NaMg₂InSeS₃ (space group Cm); r²SCAN; formation enthalpy -1.3 eV/atom
TaNiB (tantalum nickel boride) (space group Cmcm); optB88-vdW; atomic volume 11 Å³/atom
Ag2O3 (space group Fdd2), -1.5% uniaxial strain along [001]; vdW-DF2; atomic volume 14 Å³/atom; vs measured: unstrained Ag2O3 (Fdd2): volume 12.36 Å³/atom (diffraction)
W-Co-Al-Cu compound W₂Co₆AlCu₃ (space group I4mm); HSE (remark: doubtful: the cell isn't fully relaxed); D(E) averaged from about 0.4 eV below to about 0.4 eV above EF 0.327 states/eV per atom; spin polarization near the Fermi level -5.16 %; maximum spin magnetic moment on a single atom 1.958 μB